HgTe (F-43m): theory against experiment

Lattice thermal conductivity at 300 K
- lab: 2 W/(m K) (thermal conductivity, sphalerite, 300 K)
- lab: 2.5 W/(m K) (thermal conductivity, 300 K)
- lab: 2.1 W/(m K) (thermal conductivity, 293 K)
- lab: 2.14 W/(m K) (thermal conductivity, 300 K, less the electrons' part, lattice conductivity quoted from Whitsett and Nelson)
- calculated, Boltzmann equation in PET-MAD, on a structure that the potential relaxed and DFT didn't, by the Boltzmann equation in a learned potential: 1.35 W/(m K)